Q: What does r²SCAN give for monoclinic TaNb3O10 [No. 8] (remark: doubtful: it includes the strain energy of another functional's geometry)?
A: The enthalpy of mixing ΔH_mix from the Cmmm end members Ta2O5 and Nb2O5 is -0.288 meV per atom.

Task: estimate the GGA-PBEsol result for the (100) surface plane of B11 TiAg [No. 129] (film thickness 10.1 Å).
Answer: work function φ 3.72 eV

Task: estimate the HSE result for a free-standing 2D crystal of Cr2Si2TeS5 (remark: not the ground state; doubtful).
Answer: electron affinity χ 4.17 eV

Task: estimate the GGA-PBEsol result for the (001) surface plane of perovskite NaZnF3 (film thickness 5.4 Å).
Answer: electron affinity χ 3.25 eV

Q: What does RPBE give for Ag substituting for Pt in PtCuAl4 [I422] (1 in 4) (remark: doubtful: it includes the strain energy of another functional's geometry)?
A: The substitution energy is 2.44 eV.

Task: estimate the r²SCAN result for Te incorporated on the I sublattice (site 1 of 2) in triclinic Sc8P3I3 [No. 2] (1/6 substitution).
Answer: DOS near E_F (about ±0.4 eV) 0.686 states/eV per atom

Q: What does GGA-PBEsol give for trigonal Cd3SSeTe [No. 156]?
A: The volume is 28.7 Å3/atom.

Q: What does GGA-PBEsol give for the (010) surface plane of monoclinic Pb2STe [No. 12] (film thickness 17.6 Å)?
A: The average distance from each atom to its closest neighbor is 2.861 Å, the film thickness t from the outermost nuclear positions is 16.09 Å and the minimum interatomic distance is 2.744 Å.

Q: What does PW91 give for a (11-20)-oriented film of CdSiAs2 (thickness: approx. 8 Å, indexing: ordered cell, substitution: P for outermost As)?
A: The valence band maximum below the vacuum level is 4.94 eV.

Q: What does GGA-PBE give for N incorporated on the O sublattice (site 8 of 8) in triclinic Hf3ZrO8 [No. 1] (1/16 substitution)?
A: The total spin moment m_s of the cell is 1 μB and the maximum atom-resolved spin moment is 0.592 μB.

Q: What does rev-vdW-DF2 give for In incorporated on the Si sublattice (next to 5 Si and 5 W) in orthorhombic W3MoSi8 [No. 47] (1/16 substitution)?
A: The DOS near E_F (about ±0.4 eV) is 0.194 states/eV per atom.

Q: What does r2SCAN+D3(BJ) give for a free-standing 2D crystal of monoclinic W4SSe7 [No. 8] (1-layer-thick film) (remark: doubtful)?
A: The electron affinity χ is 3.59 eV.

Q: What does GGA-PBEsol give for the (010) surface of InGaAs2 [Cm] (8.3 Å film)?
A: The average distance from each atom to its closest neighbor is 2.498 Å, the film thickness t from the outermost nuclear positions is 6.914 Å and the minimum interatomic distance is 2.437 Å.

Task: estimate the PBE+D3(BJ) result for a sheet of WSeTe [P63mc] (2 layers) (remark: doubtful).
Answer: valence band maximum below the vacuum level 4.00 eV

Q: What does LDA give for a free-standing 2D crystal of α-GeSe [No. 62] (4-layer)?
A: The computed E_g is 0.44 eV.
In experiments on GeSe (Pnma), the band gap is 1.26 eV (nanostructure, 4 layers, diffuse reflectance).

Q: What does LDA (VWN) give for cubic Sc2ZnAl [No. 225]?
A: The computed E_g is 0.00 eV.

Q: What does GGA-PBE give for CrVO4-type FeVO4 (remark: not the ground state)?
A: The net magnetization is 0.83 μB per atom.

Q: What does PBE+D3 give for orthorhombic LaSbO4 [No. 60]?
A: The volume is 15.7 Å3/atom.

Task: estimate the PET-OMat-S (machine-learned potential) result for the (11-20) surface of Y2Pt2BiSb [R3m] (7.1 Å film).
Answer: surface energy σ 1.03 J m-2

Task: estimate the GGA-PBE result for Ga substituting for Cu in CuZnSe2 [R3m] (1 in 7).
Answer: lattice parameter a 3.981 Å, unit-cell edge length c 19.67 Å, ⟨d_NN⟩ (dopant site, 4-fold coordination) 2.477 Å and volume change per atom 1.274 %

Task: estimate the SevenNet-0 (machine-learned potential) result for chalcopyrite MgGeAs2.
Answer: Hill shear modulus 14.68 GPa, Young's modulus E in the Hill approximation 40.03 GPa, single-crystal elastic constant C11 67.37 GPa, single-crystal elastic constant C12 46.29 GPa, single-crystal elastic constant C13 39.76 GPa and single-crystal elastic constant C33 56.81 GPa

Q: What does GGA-PBEsol give for hexagonal LaPd2Ga3 [No. 191]?
A: The DOS near E_F (about ±0.4 eV) is 0.424 states/eV per atom.

Task: estimate the GGA-PBEsol result for trigonal Sn3SiGe3C [No. 156] (remark: doubtful: the cell and its end members may not have kept one structure).
Answer: enthalpy of mixing ΔH_mix from the P3m1 end members Sn3SiGe4 and Sn3SiC4 255.8 meV per atom

Q: What does r²SCAN give for a neutral Ge vacancy defect in rhombohedral Ge3Si3N8 [No. 146] (supercell size: 28 atoms)?
A: The total spin moment m_s of the cell is 4 μB and the maximum atom-resolved spin moment is 0.568 μB.